Task: estimate the DFT (PBE) result for ordered Hg0.25Zn0.75Te in P3m1 (remark: doubtful: the gap is so narrow that the bands may be inverted).
Answer: me* 0.04 m_0

Task: estimate the r2SCAN meta-GGA result for Zr2W2C3 in R3m.
Answer: cell parameter a 3.166 angstrom, c 30.70 angstrom, mass density 10.96 g cm⁻³, mean nearest-neighbour (NN) spacing 2.195 angstrom, shortest W nearest-neighbour distance 2.109 angstrom and longest center-to-vertex distance in the W coordination polyhedron 2.138 angstrom

Task: estimate the DFT (PBE) result for ordered Sc0.5Ga0.5N in P3m1.
Answer: ΔHf -1.0 eV/atom

In experiments on WMoS2Se2 (alloy, P63/mmc), the optical gap is 1.74 eV (nanostructure, UV-Vis absorbance).
Task: estimate the PBE+D3(BJ) result for WMoS2Se2 in Pm (-0.5% biaxial strain in the (001) plane).
Answer: calculated band gap 0.7 eV

Q: What does AM05 give for ZrS in P-6m2 (on the lattice of TiS)?
A: The density of states within about 0.2 eV of the Fermi energy is 0.179 states/eV per atom and the average vF is 2.910 10⁵ m/s.

Task: estimate the DFT (PBEsol) result for LiZrPt2 in Fm-3m (remark: without LO-TO splitting).
Answer: top zone-centre optical mode 377 1/cm

Q: What does r2SCAN meta-GGA give for Au2PbPBi in Amm2?
A: The density of states within about 0.2 eV of the Fermi energy is 0.407 states/eV per atom.

Q: What does r2SCAN meta-GGA give for an isolated sheet of ordered Sn0.5Ge0.5S (+1.5% uniaxial strain in its plane, at right angles to a shortest lattice vector)?
A: The electron affinity (EA) is 3.8 eV.

Q: What does GFN1-xTB (tight binding) give for W2Mo2Se7Te in Pm?
A: The cell volume per atom is 19 Å³/atom.

Q: What does PBE+D3(BJ) give for HfZr3Se8 in P-3m1 (+0.8% biaxial strain in the (0001) plane)?
A: The strain-induced change in total energy is 1.291 meV/atom and the average in-plane stress (σxx + σyy)/2 (tensile > 0) is 1.049 GPa.

Q: What does PET-OMat-S (machine-learned potential) give for ZrWSi4 in F222?
A: The lowest ω_opt(Γ) (< 0 if imaginary) is 148.7 1/cm.

Q: What does SevenNet-l3i5 (machine-learned potential) give for Ag2BiPO6 in R3 (+2.4% uniaxial strain along [0001])?
A: The strain-induced change in total energy is 1.176 meV/atom and the uniaxial stress σ (positive in tension) is 1.215 GPa.

Task: estimate the MACE-MPA-0 (machine-learned potential) result for ZrSi3O8 in C222.
Answer: cell volume per atom 10 Å³/atom

Q: What does DFT-LDA give for NaSnClBr2 in P4/mmm (remark: doubtful: it includes the strain energy of another functional's geometry)?
A: The ΔHf is -1.2 eV/atom.

Q: What does DFT (PBEsol) give for an isolated sheet of PtSe2 (remark: without LO-TO splitting)?
A: The top zone-centre optical mode is 230 1/cm.

Q: What does DFT (PBEsol) give for VNbC in P3m1?
A: The density of states within about 0.2 eV of the Fermi energy is 0.597 states/eV per atom, the average vF is 2.356 10⁵ m/s, the orientationally averaged unscreened plasma frequency is 2.799 eV, the Drude plasma frequency for light polarized in the basal plane is 2.751 eV, the orientation-averaged ρλ product is 18.72 10⁻¹⁶ Ω m² and the ρ0λ within the basal plane is 19.00 10⁻¹⁶ Ω m².